DFT results

At the r2SCAN level, GeSb$_{2}$S$_{4}$ in R$\bar{3}$m shows a ΔE$_{f}$ of -0.05 eV per atom.
When unstrained PtS (P42/mmc) is measured, the volume is 18.36 Å³/atom (diffraction). At the PBEsol level, tetragonal PtS (+1.5% (100) biaxial strain) shows an average volume per atom of 18.6 Å^3/atom.
According to PBE+U, Mn3ReO6 in P-1 has an a-axis length of 5.349 Å, a cell length b of 5.462 Å and a cell length c of 7.823 Å.
Measurements on LiF (Fm-3m) at ambient pressure find a band gap of 13.6 eV (direct, at zone centre). At the PBE0@PBE level, LiF (at 2.5 GPa) shows a computed electronic band gap of 12.76 eV.
At the r2SCAN level, Mg$_{4}$SnSiO$_{8}$ in F$\bar{4}$3m shows an effective mass of electrons of 0.35 m₀.
As measured, LiPtGa2 (Fm-3m) has a = 6.055 Å (diffraction). At the PBEsol level, LiPtGa$_{2}$ in Fm$\bar{3}$m shows a density of 10.05 g/cm^3, a ⟨d$_{NN}$⟩ of 2.636 Å, an a-axis length of 6.088 Å and an average nearest-neighbor distance at the 8-coordinate Pt site of 2.636 Å.
When unstrained GaP (cubic, F-43m) is measured, the electronic permittivity is 9.11. When unstrained GaP (zincblende, F-43m) is measured, the refractive index is 3.452 (about 540-590 nm where possible). At the PBEsol level, 2H-GaP (+1.5% uniaxial deformation along [1$\bar{1}$00]) (remark: doubtful) shows a relative permittivity ε$_{r}$ (electronic contribution, averaged over directions) of 10.43 and a zero-frequency electronic refractive index (directional average) of 3.229.
At the PBEsol level, Si$_{3}$GeSn$_{2}$ in Imm2 (-2% uniaxial deformation along [010]) shows an a-axis length of 4.121 Å, a cell length b of 4.051 Å, a cell length c of 17.71 Å, a density of 4.430 g/cm^3, a ⟨d$_{NN}$⟩ of 2.489 Å and a minimum distance from Si to its nearest neighbors of 2.415 Å.